{"compound": "Ac2HfN2O2", "space_group": "I4/mmm", "method": "hybrid DFT (HSE06)", "crystal density [g/cm3]": 10.06, "average nearest-neighbor distance ⟨dNN⟩ [Å]": 2.232, "a [Å]": 4.239, "length of lattice vector c [Å]": 12.72, "mean distance between the O site and its first-shell neighbors [Å]": 2.178}
{"compound": "Rb2LiNiF6", "space_group": "Fm-3m, cubic", "method": "DFT (r2SCAN)", "crystal density [g/cm3]": 4.405, "average nearest-neighbor distance ⟨dNN⟩ [Å]": 2.116, "a [Å]": 8.085, "average distance from the Li site to its 6 nearest neighbors [Å]": 2.144}
{"compound": "ScCd3AlO6", "space_group": "R3m, rhombohedral", "method": "DFT (PBEsol)", "crystal density [g/cm3]": 5.745, "average nearest-neighbor distance ⟨dNN⟩ [Å]": 2.055, "a [Å]": 3.354, "length of lattice vector c [Å]": 44.95, "average distance from the Cd site to its 4 nearest neighbors [Å]": 2.155}
{"compound": "Cs2AuCuTe2", "space_group": "C2/m, monoclinic", "method": "hybrid DFT (HSE06)", "crystal density [g/cm3]": 4.805, "average nearest-neighbor distance ⟨dNN⟩ [Å]": 2.977, "a [Å]": 16.73, "b-axis lattice constant [Å]": 5.784, "length of lattice vector c [Å]": 5.582, "∠(a, c) of the conventional cell [°]": 90.34}
{"compound": "MgYRh2Si2", "space_group": "P-3m1", "method": "DFT (r2SCAN)", "crystal density [g/cm3]": 6.190, "average nearest-neighbor distance ⟨dNN⟩ [Å]": 2.576, "a [Å]": 4.179, "length of lattice vector c [Å]": 6.654, "average distance from the Si site to its 4 nearest neighbors [Å]": 2.468}
{"compound": "ZrVNi2Si4", "space_group": "P4mm, tetragonal", "method": "DFT (r2SCAN)", "crystal density [g/cm3]": 5.617, "average nearest-neighbor distance ⟨dNN⟩ [Å]": 2.432, "a [Å]": 3.560, "length of lattice vector c [Å]": 8.676, "average distance from the V site to its 12 nearest neighbors [Å]": 2.651}
{"compound": "Sn5Ge3O8", "space_group": "I4mm, tetragonal", "method": "DFT (r2SCAN)", "crystal density [g/cm3]": 5.933, "average nearest-neighbor distance ⟨dNN⟩ [Å]": 2.114, "a [Å]": 7.440, "length of lattice vector c [Å]": 9.499, "average distance from the Sn site to its 4 nearest neighbors [Å]": 2.219}
{"compound": "V7Cr6", "space_group": "R-3m, rhombohedral", "method": "DFT (r2SCAN)", "crystal density [g/cm3]": 6.749, "average nearest-neighbor distance ⟨dNN⟩ [Å]": 2.424, "a [Å]": 4.694, "length of lattice vector c [Å]": 25.86, "mean distance between the V site and its first-shell neighbors [Å]": 2.756}
{"compound": "Co4STe3", "space_group": "P4mm, tetragonal", "method": "r2SCAN+rVV10", "crystal density [g/cm3]": 6.988, "average nearest-neighbor distance ⟨dNN⟩ [Å]": 2.343, "a [Å]": 3.655, "length of lattice vector c [Å]": 11.57, "mean distance between the Co site and its first-shell neighbors [Å]": 2.444}
{"compound": "Pt4ZnO8", "space_group": "R-3m, rhombohedral", "method": "DFT (r2SCAN)", "crystal density [g/cm3]": 9.532, "average nearest-neighbor distance ⟨dNN⟩ [Å]": 2.065, "a [Å]": 6.299, "length of lattice vector c [Å]": 14.81, "average distance from the Pt site to its 6 nearest neighbors [Å]": 2.097}
{"compound": "rutile SnO2", "method": "hybrid DFT (HSE06)", "crystal density [g/cm3]": 6.922, "average nearest-neighbor distance ⟨dNN⟩ [Å]": 2.060, "a [Å]": 4.759, "length of lattice vector c [Å]": 3.193, "d_min(Sn–any atom) [Å]": 2.060, "experiment": "density 6950 kg/m³ (tetragonal, 293 K), a = 4.737, c = 3.186 Å (tetragonal)"}
{"compound": "V4Re5", "space_group": "I4/mmm, tetragonal", "method": "DFT (r2SCAN)", "crystal density [g/cm3]": 15.00, "average nearest-neighbor distance ⟨dNN⟩ [Å]": 2.604, "a [Å]": 9.112, "length of lattice vector c [Å]": 3.026, "mean distance between the Re site and its first-shell neighbors [Å]": 2.789}
{"compound": "InB3AsPSb2", "space_group": "I2_12_12_1, orthorhombic", "method": "DFT (r2SCAN)", "crystal density [g/cm3]": 5.523, "average nearest-neighbor distance ⟨dNN⟩ [Å]": 2.216, "a [Å]": 5.234, "b-axis lattice constant [Å]": 5.234, "length of lattice vector c [Å]": 21.80, "average distance from the B site to its 4 nearest neighbors [Å]": 2.230}
{"compound": "ZnN6", "space_group": "C2, monoclinic", "system": "at 6 GPa", "method": "DFT (r2SCAN)", "crystal density [g/cm3]": 3.127, "average nearest-neighbor distance ⟨dNN⟩ [Å]": 1.276, "distance from zinc to the closest atom in its first coordination shell [Å]": 1.932, "distance from zinc to the furthest atom in its first coordination sphere [Å]": 2.063, "relative volume variation [%]": -18.71}
{"compound": "O3-NaRhO2", "space_group": "R-3m, rhombohedral", "method": "DFT (r2SCAN)", "crystal density [g/cm3]": 6.105, "average nearest-neighbor distance ⟨dNN⟩ [Å]": 2.145, "a [Å]": 3.121, "length of lattice vector c [Å]": 15.28, "average distance from the Rh site to its 6 nearest neighbors [Å]": 2.074, "experiment": "a = 3.097, c = 15.527 Å (diffraction)"}
{"compound": "KTlBa2Br6", "space_group": "R3, rhombohedral", "method": "hybrid DFT (HSE06)", "crystal density [g/cm3]": 3.797, "average nearest-neighbor distance ⟨dNN⟩ [Å]": 3.232, "a [Å]": 8.341, "length of lattice vector c [Å]": 21.73, "average distance from the Ba site to its 6 nearest neighbors [Å]": 3.227}
{"compound": "NbCu7", "space_group": "Fm-3m, cubic", "system": "-1.6% biaxial strain in the (001) plane", "method": "DFT (PBEsol)", "remark": "doubtful: the cells may be in different spin or electronic states, so their differences needn't come from the stated change", "crystal density [g/cm3]": 9.073, "perpendicular strain ε⊥ along the (001) normal [%]": 2.333}
{"compound": "C17H15AsO4", "space_group": "P1, triclinic", "method": "r2SCAN+D3(BJ)", "crystal density [g/cm3]": 1.702, "average nearest-neighbor distance ⟨dNN⟩ [Å]": 1.155, "a [Å]": 5.504, "b-axis lattice constant [Å]": 7.763, "length of lattice vector c [Å]": 8.478, "average distance from the As site to its 2 nearest neighbors [Å]": 1.628}
{"compound": "BaZnPb6", "space_group": "P4/mmm, tetragonal", "method": "DFT (r2SCAN)", "crystal density [g/cm3]": 8.981, "average nearest-neighbor distance ⟨dNN⟩ [Å]": 3.174, "a [Å]": 4.997, "length of lattice vector c [Å]": 10.71, "average distance from the Pb site to its 5 nearest neighbors [Å]": 3.206}
{"compound": "NaNiO2", "space_group": "P2/c, monoclinic", "method": "DFT (PBEsol)", "crystal density [g/cm3]": 4.805, "average nearest-neighbor distance ⟨dNN⟩ [Å]": 1.972, "a [Å]": 2.796, "b-axis lattice constant [Å]": 6.242, "length of lattice vector c [Å]": 5.297, "∠(a, c) of the conventional cell [°]": 121.8, "experiment": "NaNiO2 (monoclinic low-temperature form, C2/m): density 4.72 g/cm³"}
{"compound": "In5N3As2", "space_group": "C2, monoclinic", "method": "DFT (r2SCAN)", "crystal density [g/cm3]": 6.418, "average nearest-neighbor distance ⟨dNN⟩ [Å]": 2.272, "a [Å]": 11.95, "b-axis lattice constant [Å]": 5.445, "length of lattice vector c [Å]": 8.489, "∠(a, c) of the conventional cell [°]": 134.2}
{"compound": "Pd4In3Sn2Sb", "space_group": "P3m1, trigonal", "method": "DFT (r2SCAN)", "crystal density [g/cm3]": 8.778, "average nearest-neighbor distance ⟨dNN⟩ [Å]": 2.731, "a [Å]": 4.283, "length of lattice vector c [Å]": 13.45, "average distance from the Pd site to its 8 nearest neighbors [Å]": 2.779}
{"compound": "WCu3", "space_group": "I4/mmm, tetragonal", "method": "DFT (PBEsol)", "crystal density [g/cm3]": 12.47, "average nearest-neighbor distance ⟨dNN⟩ [Å]": 2.530, "a [Å]": 4.148, "length of lattice vector c [Å]": 5.795, "average distance from the W site to its 12 nearest neighbors [Å]": 2.658}
{"compound": "NiCoGe", "space_group": "I4mm", "method": "DFT (PBEsol)", "crystal density [g/cm3]": 9.311, "average nearest-neighbor distance ⟨dNN⟩ [Å]": 2.400, "a [Å]": 2.842, "average distance from the Ni site to its 14 nearest neighbors [Å]": 2.622}